TiIrGe2 in Pmn21 by AM05 => formation energy per atom -0.5 eV atom⁻¹
AlB2-type scandium diboride by DFT-PBEsol => density of states N(E) averaged over approximately EF ± 0.2 eV 0.308 states/eV per atom, average electron speed at the Fermi level 6.076 10⁵ m/s, G_VRH 202.9 GPa, Young's modulus E in the Hill approximation 455.3 GPa, C11 512.9 GPa, C12 49.10 GPa; vs measured: Young's modulus = 480 GPa (experiment quoted from Levchenko et al.)
Ba2MnCdO4 in P4/mmm, +1.2% biaxial strain in the (001) plane by MACE-MPA-0 (machine-learned potential) => mean atomic volume 19 Å³/atom
Sr3ZrHfTiO9 in Amm2 by DFT-r2SCAN => maximum first-shell bond length around strontium 2.981 Å
LuIn3O6 in Cm by HSE06@PBE => theoretical energy gap 3.0 eV
Zr4Al3C6 in P63/mmc, +1% uniaxial strain along [11-20] by DFT-PBEsol => density of states N(E) averaged over approximately EF ± 0.4 eV 0.097 states/eV per atom, E(ε) − E(0) 1.388 meV atom⁻¹, applied uniaxial stress (σ > 0 for tension) 3.744 GPa
copper magnesium tin sulfide in P-3m1, at 6 GPa by DFT-PBE => mean atomic volume 21 Å³/atom
Ni3Cu3Sn2 in Pmm2, -1% uniaxial strain along [001] by DFT-PBEsol => lattice parameter a 4.281 Å, unit cell dimension b 5.373 Å, cell parameter along the c axis 4.522 Å, crystal density 9.644 g cm⁻³, average nearest-neighbour interatomic distance 2.555 Å, minimum first-shell distance around Ni 2.526 Å
NaLiTaNbO6 in R3, +0.5% uniaxial strain along [1-100] by PET-MAD-S 1.6 (machine-learned potential) => E(ε) − E(0) 0.169 meV atom⁻¹, applied uniaxial stress (σ > 0 for tension) 0.930 GPa
NaCuSe in P4/nmm, +2.4% uniaxial strain along [110] by PBEsol+D3(BJ) => mean atomic volume 17 Å³/atom; vs measured: unstrained NaCuSe (P4/nmm): volume = 19.11 Å³/atom (diffraction)
19H-silicon carbide by DFT-PBEsol => theoretical minimum direct band gap 3.020 eV; vs measured: SiC (cubic, F-43m): smallest direct gap = 6.0 eV (300 K)
α-silicon nitride, +2% biaxial strain in the (0001) plane by DFT-PBE => mean atomic volume 11 Å³/atom; vs measured: unstrained Si3N4 (P31c): volume = 10.49 Å³/atom (diffraction)
LaGdB8C4 in I4/mmm by DFT (LDA) => total magnetic moment per atom 0.5 μ_B/atom
SrPbHf2O6 in Pmm2, -1.5% biaxial strain in the (001) plane by DFT-PBE => maximum first-shell bond length around strontium 3.224 Å, out-of-plane strain normal to (001) 1.503 %
indium(III) phosphide by DFT (LDA) => theoretical energy gap 0.6 eV; vs measured: band gap = 1.34 eV (zincblende, 300 K, direct)
TaNbCN in Cm, Cm order with 75% unlike pairs by PW91 => density of states N(E) averaged over approximately EF ± 0.4 eV 0.500 states/eV per atom
MgZnSe2 in P3m1 by PET-OMAD-S (machine-learned potential) => mean atomic volume 24 Å³/atom
PdAu3Sn2 in C2/m by PET-MAD-S 1.6 (machine-learned potential) (remark: without LO-TO splitting) => highest-frequency Γ mode without LO–TO splitting 172 cm⁻¹
ScTaN2 in P63/mmc, +1.5% shear strain between [0001] and [1-100] by PET-OMat-S (machine-learned potential) => E(ε) − E(0) 1.503 meV atom⁻¹, tangential stress 2.906 GPa
SrCaTi2O6 in Cmmm, +2% biaxial strain in the (001) plane by DFT-r2SCAN => mean atomic volume 12 Å³/atom
K2HgSiSe4 in I-4 by DFT-PBE => crystal density 4.125 g cm⁻³, average nearest-neighbour interatomic distance 2.635 Å, lattice parameter a 7.627 Å, cell parameter along the c axis 8.618 Å, ⟨d⟩ from the Hg site to its 4 NNs 2.715 Å
ordered W0.75Mo0.25Se2 in Pmm2 by HSE06@PBE => theoretical energy gap 1.3 eV
stannite Cu2ZnGeTe4, +2% biaxial strain in the (100) plane by DFT-r2SCAN => E(ε) − E(0) 4.595 meV atom⁻¹, mean in-plane stress (negative in compression) 1.343 GPa
WHfSe2Te2 in P-6m2, +2% uniaxial strain along [11-20], other dimensions held by DFT-PBEsol => density of states N(E) averaged over approximately EF ± 0.2 eV 0.303 states/eV per atom
boron nitride in Fmm2, at 1 GPa by AM05 => theoretical energy gap 3.2 eV; vs measured: BN (hexagonal, P63/mmc) at ambient pressure: band gap = 5.9 eV
ZrMoN2 in P-6m2, -0.5% biaxial strain in the (0001) plane by PET-OMAD-S (machine-learned potential) => E(ε) − E(0) 1.036 meV atom⁻¹, mean in-plane stress (negative in compression) -2.682 GPa
Nb2IrNiSi2 in R-3m by MACE-MPA-0 (machine-learned potential) => C44 49.46 GPa, ν (Hill average) 0.361, polycrystalline P-wave velocity 4.769 km/s, transverse elastic wave velocity in the polycrystal 2.222 km/s, elastic Debye temperature θD 293.2 K
ordered Al1.5Ga0.5O3 in R-3, -1% biaxial strain in the (0001) plane by DFT-PBEsol => directional harmonic mean hole mass ⟨1/mh*⟩⁻¹ 1.753 mₑ, E(ε) − E(0) 3.233 meV atom⁻¹, mean in-plane stress (negative in compression) -5.543 GPa
FeCo2As2O9 in I4cm by PBE+U => lattice parameter a 9.298 Å, cell parameter along the c axis 9.578 Å
HfZr3CN3 in Amm2 by DFT-r2SCAN => density of states N(E) averaged over approximately EF ± 0.2 eV 0.258 states/eV per atom
selenium in P3121, -0.75% biaxial strain in the (0001) plane by revPBE+D3(BJ) => E(ε) − E(0) 0.299 meV atom⁻¹, mean in-plane stress (negative in compression) -0.236 GPa
B20 cobalt monosilicide in P213 by DFT-PBEsol => lowest zone-center optical phonon frequency (negative if imaginary) 203.2 cm⁻¹